First-principles data

At the r²SCAN+rVV10 level, Sr₂CdAs₂ (space group Cmc2₁, #36) shows a lattice thermal conductivity along the most conductive direction at room temperature (BTE, r2SCAN) of 2.64 W m⁻¹ K⁻¹.

At the DFT-r2SCAN level, the (101) surface of Ca2Ga2O5 (space group Pbca) shows a surface energy per unit area of 1.29 J/m^2.

According to G₀W₀@r²SCAN (with r²SCAN's spin-orbit coupling added), Ag₂Ga₂TeS₃ (space group C2, #5) has a computed smallest direct gap from G0W0 with spin-orbit coupling of 1.97 eV and a computed G0W0+SOC direct–fundamental gap difference of 0.00 eV.

At the DFT-r2SCAN level, the (010) surface of GeMo2O8 (space group P2/c) shows a surface energy per unit area of 0.12 J/m^2.

At the the Boltzmann equation for a metal (on r²SCAN's electron-phonon coupling, with PBEsol's spin-orbit correction) level, Ta6Mo (space group C2/m) shows an electronic mean free path ℓ at room temperature from r²SCAN, with any spin–orbit coupling correction included of 3.5 nm, a ρph(300 K) of 22.24 μΩ·cm, a r2SCAN resistivity of a square wire of width 8 nm at room temperature, including any spin-orbit correction of 20.3 μΩ·cm, an electron Drude lifetime τD at room temperature from r2SCAN, with spin–orbit correction if any of 5.9 fs, a resistivity anisotropy ρ_max/ρ_min (r2SCAN, with any spin-orbit correction) of 2.23 and a minimum over directions of the phonon-limited resistivity ρ at room temperature (r2SCAN, with SOC correction if any) of 15.37 μΩ·cm.

According to DFT-r2SCAN, CaFe4Sb12 (space group Im-3) has an incompressibility of 74 GPa. In the lab, it shows a bulk modulus of 87 GPa (filled skutterudite, 300 K, high-pressure synchrotron powder XRD).

According to HSE06, on the structure from r²SCAN+U, of the electrons alone, at long wavelengths, α-CoV2O6 (space group C2/m) has a birefringence of 0.193 and an index of refraction of 2.245.

At the DFT-r2SCAN level, CaLaSi4 (space group I-4m2) shows an atomic volume of 21.4 Å³/atom.

At the DFT-HSE06 level, ZnInAsSe (space group R3m) shows a computed minimum direct band gap of 0.98 eV.

According to DFT-PBEsol, Mg₃Ge₉B₃₆C (space group R3m, #160) has an incompressibility of 154 GPa.

At the DFT-r2SCAN level, YMo₂Co₁₀ (space group Immm, #71) shows a density of 8.72 g/cm^3, a signed distance to the hull of all other phases (positive above) of 91 meV per atom, a cohesive energy Ec of 4.78 eV/atom and a DOS at EF of 0.87 per eV per atom.

At the r²SCAN+rVV10 level, the (107) surface of NbAs (space group I41md) shows a surface energy per unit area of 2.32 J/m^2.

At the DFT-PBEsol level, CrZrTe4 (space group P2/m) shows an average current spin polarisation with electron–phonon scattering alone of -41 %, a largest phonon-limited transport spin polarisation along any direction of 62 %, a magnitude of the mean phonon-limited current spin polarization of 41 % and a ρel-ph (T = 300 K, lowest-resistivity direction) of 35.25 μΩ·cm.

At the DFT-r2SCAN level, zinc-blende BP (space group F-43m) shows a magnetic moment per atom of 0.00 μB/atom.

At the DFT-HSE06 level, Cu2HgGeSe2S2 (space group C2) shows a computed electronic band gap of 0.82 eV.

At the r²SCAN+rVV10 level, Sc4SeS5 (space group C2/m) shows an incompressibility of 60 GPa.

At the DFT-r2SCAN level, CaCu₃S₃ (space group R3̄, #148) shows an atomic volume of 17.9 Å³/atom.

According to DFT-HSE06, NiHfF₆ (space group Fm3̄m, #225) has a computed electronic band gap of 6.65 eV.

At the DFT-r2SCAN level, TaNb3In2C2 (space group P3m1) shows a shear modulus of elasticity of 106 GPa and a Young's modulus of 264 GPa.

At the DFT-r2SCAN level, ScZr₃N₄ (space group Pm3̄m, #221) shows a shear modulus of elasticity of 172 GPa and a Young's modulus of 420 GPa.

At the AMSET without the carriers' screening of phonons (r²SCAN's bands fitted to HSE06's, with spin-orbit coupling) level, AlSe (space group P6₃/mmc, #194) shows a Fröhlich scattering fraction for holes in the impurity-free crystal at 600 K of 79 %, a p-type power factor anisotropy at 600 K (AMSET, best-axis peak over worst-axis value at the same doping) of 5.2, a doping-optimised p-type AMSET power factor along the most favourable axis at 600 K of 17.0 μW/(cm K²), an electrical conductivity σ computed with AMSET for 10¹⁹ cm⁻³ hole doping at 600 K of 28 S/cm and a μp from AMSET at 600 K and 10¹⁹ holes/cm³ of 17 cm² V⁻¹ s⁻¹.

According to r²SCAN+rVV10, BaSrZnP₂ (space group Cmc2₁, #36) has a ΔHf of -1.12 eV/atom.

At the r²SCAN, for the best-conducting or the mean polarisation level, HfZrTi₂As₂ (space group I4mm, #107) (remark: above a zero of ε1 at 1.26 eV that is too damped to count) shows a lowest plasmon energy for the electric field along the most conductive direction or averaged over directions of 19.15 eV.

According to DFT-r2SCAN, V₂B (space group I4/m, #87) has a shear modulus of elasticity of 187 GPa and a Young's modulus of 449 GPa.